Measurements on LuMnO3 (P63cm) find a band gap of 1.1 eV (single crystal, onset of optical conductivity). With r2SCAN+rVV10, we obtain for hexagonal lutetium manganite [No. 185] a theoretical E$_{gap}$ of 1.00 eV.
Experiment gives ZrSnS3 (Pnma) a = 9.188, b = 3.717, c = 13.839 Å (diffraction, on the paper's own axes). Calculations on ZrSnS3 [Pnma] with SCAN yield an a-axis lattice constant of 9.404 Å, a cell length b of 3.741 Å and a unit cell dimension c of 13.997 Å.